Calculated properties

CsF₆RbTe (P3)
functional: DFT-PBEsol
remark: without LO-TO splitting
highest phonon wavenumber at q = 0 (without LO–TO splitting): 505 cm^-1

Cl₅ORb₂W (I4mm), uniaxial [001] strain of -0.75%
functional: DFT-r2SCAN
remark: without LO-TO splitting
highest phonon wavenumber at q = 0 (without LO–TO splitting): 970 cm^-1

VMo2 (I4/mmm)
functional: rev-vdW-DF2
remark: without LO-TO splitting
highest phonon wavenumber at q = 0 (without LO–TO splitting): 298 cm^-1

Mg₄S₂SeTe (Amm2)
functional: DFT-r2SCAN
remark: without LO-TO splitting
highest phonon wavenumber at q = 0 (without LO–TO splitting): 335 cm^-1

Co₂GaHf (Fm3̄m), uniaxially strained by -3% along [111], zero transverse strain
functional: DFT-r2SCAN
remark: without LO-TO splitting
highest phonon wavenumber at q = 0 (without LO–TO splitting): 249 cm^-1

rhombohedral KNbO₃ (R3m), (0001) in-plane biaxial strain of -1%
functional: DFT-PBEsol
remark: without LO-TO splitting
highest phonon wavenumber at q = 0 (without LO–TO splitting): 580 cm^-1
experimental value: unstrained KNbO3 (R3m): highest zone-centre phonon 600 cm⁻¹ (A1(TO) frequency)

CuH₆IrK₂ (P3̄m1), (0001) biaxial strain, ε_∥ = +1%, ε_⊥ = 0
functional: DFT-PBEsol
remark: without LO-TO splitting
highest phonon wavenumber at q = 0 (without LO–TO splitting): 1952 cm^-1

HfPbSe₃Te (P3m1), (0001) in-plane biaxial strain of +2.4%
functional: rVV10
remark: without LO-TO splitting
highest phonon wavenumber at q = 0 (without LO–TO splitting): 173 cm^-1